compound, symmetry, system, experimental value, method, computed minimum vertical band gap [eV]
layered hexagonal AlN (11-20) surface, -, 16.5 Å thick, "AlN (F-43m): smallest direct gap = 5.93 eV (film, spectroscopic ellipsometry)", DFT (PBEsol), 2.052
HfS2, P63mc, "free-standing 2D crystal, 1 layer thick", -, PBE+D3(BJ), 2.060